Simulation summary

At the EAM (force field) level, Cu [Fm-3m] (-1.6% biaxial strain in the (001) plane) shows a volume of 11.7 Å³/atom. In the lab, unstrained Cu (Fm-3m) shows a volume of 11.58 Å³/atom (diffraction).
At the PBEsol level, K2PtC2 [P-3m1, no. 164] shows a volume of 23.4 Å³/atom.
According to LDA, ZrPtGe [F-43m] (at 6 GPa) has a volume of 18.1 Å³/atom. As measured, ZrPtGe (Pnma) at ambient pressure has a volume of 16.91 Å³/atom (295 K, diffraction).
At the PBE+D3 level, cubic BAs [F-43m] (-2.4% biaxial strain in the (001) plane) shows a volume of 13.2 Å³/atom. Measurements on unstrained BAs (F-43m) find a volume of 13.63 Å³/atom (diffraction).
At the PET-OMAD-S (machine-learned potential) level, B3 aluminium phosphide (uniaxially strained by +2% along [111]) shows a volume of 20.7 Å³/atom.
According to PBEsol, L12 Au3Pd [Pm-3m] has a volume of 16.3 Å³/atom.
At the optB86b-vdW level, GeC (germanium carbide) [R-3m, no. 166] shows a volume of 12.7 Å³/atom.
According to PBEsol, α-cesium chloride [Pm-3m, no. 221] (at p = 4.5 GPa) has a volume of 28.8 Å³/atom. When CsCl (Pm-3m) at ambient pressure is measured, the volume is 35.04 Å³/atom (diffraction).
According to PBE, Mo2CAl [P-6m2] has a volume of 13.2 Å³/atom.
At the PBEsol+SOC level, Mo2AsB [P-6m2, no. 187] shows a volume of 13.3 Å³/atom.
According to PET-OMat-S (machine-learned potential), rock-salt niobium monocarbide [Fm-3m, no. 225] (under biaxial strain of -1.6% in the (001) plane) has a volume of 11.2 Å³/atom. In the lab, unstrained NbC (Fm-3m) shows a volume of 11.16 Å³/atom (diffraction).
According to MACE-MPA-0 (machine-learned potential), ZnO (zinc(II) oxide) (uniaxially strained by +0.75% along [0001]) has a volume of 12.5 Å³/atom. In experiments on unstrained ZnO (P63mc), the volume is 11.80 Å³/atom (diffraction).
At the PET-OMAD-S+D3(BJ) (machine-learned potential) level, γ-silver(I) iodide shows a volume of 32.3 Å³/atom. In experiments on AgI (F-43m), the volume is 34.31 Å³/atom (diffraction).
According to PBEsol, TiMo3Al2C2 [P3m1, no. 156] has a volume of 13.1 Å³/atom.
At the PET-OMat-S (machine-learned potential) level, Ni3In2S2 [R-3m] shows a volume of 16.4 Å³/atom.
According to PBEsol, rutile-type iridium dioxide (at p = 1.5 GPa) has a volume of 10.5 Å³/atom. In the lab, IrO2 (P42/mnm) at ambient pressure shows a volume of 10.68 Å³/atom (diffraction).